formula, symmetry, system, functional, result, experiment
Be8Cd8Sn16BiP31, "P1, no. 1", (0 1 -1) facet, r²SCAN, surface energy σ 0.77 J m⁻², -
Sr7Mn4GaSb4O24, "P1, no. 1", -, HSE, calculated E_gap 1.09 eV, -
MnSn2Te4, R-3m, (0001) surface, r2SCAN+rVV10, WF 4.96 eV, -
zinc-blende BePo, -, -, HSE, calculated E_gap 2.24 eV, -
orthorhombic ZnGeN2, Pna21, -, DD-RSH-CAM, calculated band gap energy Eg from DD-RSH-CAM 3.71 eV, band gap = 3.3 eV (approximate value)
BaAgInSn2, I-4m2, -, r²SCAN, crystal density 6.82 g/cc; decomposition energy (negative if stable) 36 meV/atom; atomisation energy per atom 3.18 eV/atom; electronic DOS g(EF) 0.20 per eV per atom, -
delafossite CuFeO2, -, -, r²SCAN, atomic volume 11.3 Å3/atom, volume = 11.41 Å³/atom (diffraction)
La6NbO12, "R-3, no. 148", -, r2SCAN+rVV10, crystal density 6.14 g/cc; decomposition energy (negative if stable) 57 meV/atom; atomisation energy per atom 7.02 eV/atom; electronic DOS g(EF) 0.51 per eV per atom, -